Computed values

According to DFT-PBE, MgZr2TiBi2 (space group Immm) has a lattice constant a of 4.176 Å, a lattice constant b of 4.439 Å, a lattice constant c of 14.93 Å, a density of 8.075 g/cm³, a mean distance to the nearest neighbour of 2.993 Å and a shortest distance between two atoms of 2.970 Å. At the rVV10 level, InGa2N3 (space group Fmm2) (remark: doubtful) shows a lattice constant a of 6.047 Å. At the DFT-PBEsol level, WMoGe4 (space group Cmme) shows a lattice constant a of 4.670 Å, a lattice constant b of 8.189 Å, a lattice constant c of 9.340 Å, a density of 10.61 g/cm³, a mean distance to the nearest neighbour of 2.670 Å and a shortest distance between two atoms of 2.660 Å. According to r2SCAN+D3(BJ), H4CdZnO4 (space group P2/m) has a lattice constant a of 4.537 Å, a lattice constant b of 3.325 Å, a lattice constant c of 5.839 Å, a density of 4.634 g/cm³, a mean distance to the nearest neighbour of 1.212 Å and a β of the conventional cell of 90.04 °. At the DFT-PBEsol level, MgZr3 (space group Pm-3m) shows a lattice constant a of 4.419 Å, a density of 5.736 g/cm³, a mean distance to the nearest neighbour of 3.124 Å and a shortest distance between two atoms of 3.124 Å. According to DFT-r2SCAN, Sb substituting for Ge in Ca2SnGe2 (space group P4/mbm) (25% Sb) has a lattice constant a of 7.618 Å, a lattice constant c of 4.475 Å, a mean distance from the doped site to its nearest neighbour of 2.663 Å and a change in volume per atom of 5.822 %. At the DFT-PBE level, MoNi (space group P4/nmm) shows a lattice constant a of 3.140 Å, a lattice constant c of 5.431 Å, a density of 9.594 g/cm³, a mean distance to the nearest neighbour of 2.553 Å and a shortest distance between two atoms of 2.538 Å. As measured, NbP (I41md) has a = 3.33, c = 11.38 Å (NbAs type). According to DFT-PBE, NbP (space group I41md) has a lattice constant a of 3.345 Å and a lattice constant c of 11.41 Å. At the DFT (LDA) level, LaLuO3 (space group Pnma) shows a lattice constant a of 5.897 Å, a lattice constant b of 8.202 Å, a lattice constant c of 5.721 Å, a density of 8.686 g/cm³, a mean distance to the nearest neighbour of 2.197 Å and a shortest distance between two atoms of 2.155 Å. In experiments on Zr2AlC (P63/mmc), a = 3.324, c = 14.571 Å (polycrystal, XRD). According to DFT-r2SCAN, 211 MAX phase Zr2AlC has a lattice constant a of 3.319 Å and a lattice constant c of 14.58 Å. At the DFT-PBEsol level, HfTi3O8 (space group Immm) shows a lattice constant a of 6.023 Å, a lattice constant b of 6.551 Å and a lattice constant c of 6.598 Å. According to DFT-PBEsol, AlPS4 (space group I-4) has a lattice constant a of 5.516 Å, a lattice constant c of 8.605 Å, a density of 2.361 g/cm³, a mean distance to the nearest neighbour of 2.093 Å and a shortest distance between two atoms of 2.056 Å. At the DFT-PBE level, Sn substituting for Nb in TaNbO5 (space group P1) (1 in 4) shows a lattice constant a of 3.882 Å, a lattice constant b of 3.914 Å, a lattice constant c of 6.880 Å, a mean distance from the doped site to its 6 nearest neighbours of 2.078 Å and a change in volume per atom of 0.738 %. At the DFT-PBE level, Zn2GeSiN4 (space group Pc) shows a lattice constant a of 5.161 Å, a lattice constant b of 5.395 Å and a lattice constant c of 8.212 Å. At the DFT (LDA) level, Sn substituting for Si in 3C-SiC (space group F-43m) (1 in 27) shows a lattice constant a of 4.365 Å, a mean distance from the doped site to its 4 nearest neighbours of 2.070 Å and a change in volume per atom of 1.717 %. According to DFT-r2SCAN, ZrSe2 (space group P21/c) has a lattice constant a of 6.454 Å, a lattice constant b of 6.720 Å and a lattice constant c of 6.682 Å.